Simulation summary

hexagonal intermetallic NpAlGa (P6/mmm) ((1+1) SL) was studied in MACE-MPA-0 (machine-learned potential), where its enthalpy of formation equals -0.2 eV atom⁻¹.
tetragonal Ni₂B (nickel boride) (I4/mcm) was studied in LDA, where its density of electronic states g(E) within roughly 0.4 eV on either side of the Fermi level equals 0.644 states/eV per atom.
AgCu2 (Cmcm) was studied in optB88-vdW, where its density of electronic states g(E) within roughly 0.4 eV on either side of the Fermi level equals 0.295 states/eV per atom.
Within PBEsol, tetragonal ordered PdAl₀.₅Ga₀.₅ (P4/mmm) ((1+1) SL) is found to have a Debye temperature (elastic) of 289.8 K.
MoNi3 (P4/mmm) was studied in PBEsol, where its length of lattice vector a equals 2.552 angstrom, its lattice constant c equals 7.108 angstrom, its density equals 9.759 g cm⁻³, its average distance from each atom to its closest neighbor equals 2.481 angstrom and its average bond length from Mo to its 12 closest atoms equals 2.591 angstrom.
Within HSE06, tetragonal intermetallic Sc₂AuCd (P4/mmm) is found to have an enthalpy of formation of -0.6 eV atom⁻¹.
HfInN2 (P4/mmm) (1 + 1 superlattice) was studied in PET-OMat-S (machine-learned potential), where its enthalpy of formation equals -0.6 eV atom⁻¹.
Within MACE-MPA-0 (machine-learned potential), Ti6SnPb (P-3) (3 + 3 superlattice) is found to have a Hill-averaged shear modulus GH of 38.82 GPa, a Young's modulus E in the Hill approximation of 104.1 GPa, a Poisson's ratio νH in the Hill approximation of 0.341, a longitudinal sound velocity vl (polycrystalline) of 4.798 km s⁻¹, a transverse wave speed cT in a polycrystalline solid of 2.357 km s⁻¹ and a Debye temperature (elastic) of 299.5 K.
Within HSE06, PtAg3 (Pm-3m) is found to have an enthalpy of formation of 0.0 eV atom⁻¹.
Within PBEsol, orthorhombic AlGaS₂Te (Imm2) ((1+1) SL) is found to have an onset of the high-absorption region (α ≥ 10/μm) of 2.620 eV, a reflectivity R(λ = 589 nm) of 27.05 %, an optical constant n at 589 nm of 3.167, an extinction coefficient k at 589 nm of 0.044, an optical constant n at 193 nm of 2.040 and an extinction coefficient k at 193 nm of 1.985.
Within PBEsol, orthorhombic intermetallic CoRhIn₄ (Pmmm) ((2+2) SL) is found to have an average volume per atom of 20 A^3/atom.
orthorhombic Ba₂ZrTiO₆ (barium zirconium titanium oxide) (Cmcm) ((2+2) SL) was studied in HSE06 (remark: doubtful: two programs disagree under PBEsol), where its calculated band gap equals 3.8 eV. In experiments on Ba2ZrTiO6 (alloy, Pm-3m), the band gap is 3.3 eV (diffuse reflectance).
An atomically thin sheet of SrH₂S₂ (180°-twisted bilayer, H-on-H stacking) was studied in rVV10, where its calculated band gap equals 3.4 eV.
B19 MoPt was studied in RPA@r2SCAN, where its enthalpy of formation equals -0.4 eV atom⁻¹.
Within SevenNet-0 (machine-learned potential), LiIr2Si (Fm-3m) is found to have a longitudinal sound velocity vl (polycrystalline) of 4.712 km s⁻¹, a transverse wave speed cT in a polycrystalline solid of 2.145 km s⁻¹ and a Debye temperature (elastic) of 311.7 K.
Within PBEsol, Ta5Mn (Cmmm) is found to have a density of electronic states g(E) within roughly 0.4 eV on either side of the Fermi level of 0.996 states/eV per atom.
tetragonal intermetallic NbPd (P4/nmm) was studied in MVS, where its density of electronic states g(E) within roughly 0.4 eV on either side of the Fermi level equals 0.786 states/eV per atom.
Ta3Ag (P4/mmm) was studied in PBEsol, where its density of electronic states g(E) within roughly 0.4 eV on either side of the Fermi level equals 0.864 states/eV per atom.
SnZnTe2 (P63mc) was studied in LDA, where its enthalpy of formation equals -0.2 eV atom⁻¹.
Gd4BiSbO4 (Pmmn) (2 + 2 superlattice) was studied in MACE-MPA-0 (machine-learned potential), where its average volume per atom equals 21 A^3/atom.
rhombohedral Hg₂Cd₂S₂TeSe (R3m) ((1+1) SL) was studied in r2SCAN, where its calculated band gap equals 0.0 eV.
monoclinic Mg₃Cd₃SeSTe₄ (Cm) ((1+1) SL) was studied in PET-OMat-S (machine-learned potential), where its enthalpy of formation equals -0.8 eV atom⁻¹.
Within PET-OMat-S (machine-learned potential), TaWRh4Ni2 (Amm2) (1 + 1 superlattice) is found to have an enthalpy of formation of -0.4 eV atom⁻¹.
tetragonal intermetallic MgZrCo₂Ni₂ (P4̄m2) ((2+2) SL) was studied in r2SCAN, where its density of electronic states g(E) within roughly 0.4 eV on either side of the Fermi level equals 0.716 states/eV per atom, its spin polarization near the Fermi level equals -26.87 % and its max. atomic spin moment ms equals 1.595 μB.